With DFT (r2SCAN), we obtain for LuS (lutetium monosulfide) (P63/mmc, hexagonal) a volume per atom of 20 Å^3/atom. Experiment gives LuS (Fm-3m) a volume of 18.82 Å³/atom (diffraction).